First-principles data

r²SCAN+rVV10 run on triclinic DyPSe4 (P-1, #2) finished: atomic volume = 26.8 A^3/atom
r²SCAN+rVV10 run on monoclinic lithium thallium uranium sulfide (LiTl3U2S6) (C2/m, #12) finished: atomic volume = 25.5 A^3/atom
r²SCAN+rVV10 run on CaAgBiSe3 (P21/m) finished: atomic volume = 25.5 A^3/atom
r²SCAN+rVV10 run on triclinic C32H34B2N4O4 (P-1, #2) finished: atomic volume = 9.0 A^3/atom
r²SCAN+U+rVV10 run on trigonal TlMnGeCl6 (P312, #149) finished: atomic volume = 27.8 A^3/atom
DFT-r2SCAN run on orthorhombic Ca3Ag8Ga3 intermetallic (Immm, #71) finished: atomic volume = 20.8 A^3/atom
DFT-r2SCAN run on CaAs2 (Pnma) finished: atomic volume = 23.1 A^3/atom
DFT-r2SCAN run on orthorhombic SrVO2(SeO3)F (Pbca, #61) finished: atomic volume = 14.1 A^3/atom; vs lab value: volume 14.10 Å³/atom (293 K, diffraction)
DFT-r2SCAN run on monoclinic Sr2MgIr2 intermetallic (C2/c, #15) finished: atomic volume = 24.3 A^3/atom
DFT-r2SCAN run on trigonal Mg7Ga2 intermetallic (P-31m, #162) finished: atomic volume = 20.9 A^3/atom
r²SCAN+rVV10 run on monoclinic cesium strontium vanadium sulfide (CsSrVS4) (P2_1/m, #11) finished: atomic volume = 28.4 A^3/atom
DFT-r2SCAN run on orthorhombic SrIrIn3Ga intermetallic (Pmma, #51) finished: atomic volume = 22.8 A^3/atom
DFT-r2SCAN run on monoclinic Ni3As2Se2 (C2/m, #12) finished: atomic volume = 15.8 A^3/atom
DFT-r2SCAN run on tetragonal yttrium palladium antimonide (Y2Pd9Sb) (P4/mmm, #123) finished: atomic volume = 16.8 A^3/atom
DFT-r2SCAN run on VW6Cr (Cmmm) finished: atomic volume = 15.1 A^3/atom
DFT-r2SCAN run on Mg2Rh2P (P4/mbm) finished: atomic volume = 15.7 A^3/atom
DFT-r2SCAN run on tetragonal strontium nickel iridium silicide (Sr2NiIr3Si4) (P-4m2, #115) finished: atomic volume = 17.4 A^3/atom
DFT-r2SCAN run on Cu3ZnGa (Cmcm) finished: atomic volume = 12.9 A^3/atom
DFT-r2SCAN run on monoclinic AgBS2 (P2_1, #4) finished: atomic volume = 19.1 A^3/atom
r²SCAN+rVV10 run on triclinic C16H15ClN2OS (P-1, #2) finished: atomic volume = 10.4 A^3/atom
r²SCAN+rVV10 run on orthorhombic potassium silver bromide (KAg3Br6) (Cmmm, #65) finished: atomic volume = 29.2 A^3/atom
DFT-r2SCAN run on RbTlUO4 (I4mm) finished: atomic volume = 19.2 A^3/atom
r²SCAN+rVV10 run on monoclinic sodium titanium selenide (Na4TiSe4) (C2/c, #15) finished: atomic volume = 24.8 A^3/atom; vs lab value: volume 25.60 Å³/atom (diffraction)
DFT-r2SCAN run on hexagonal copper zinc silicide (Cu6ZnSi) (P-6m2, #187) finished: atomic volume = 11.7 A^3/atom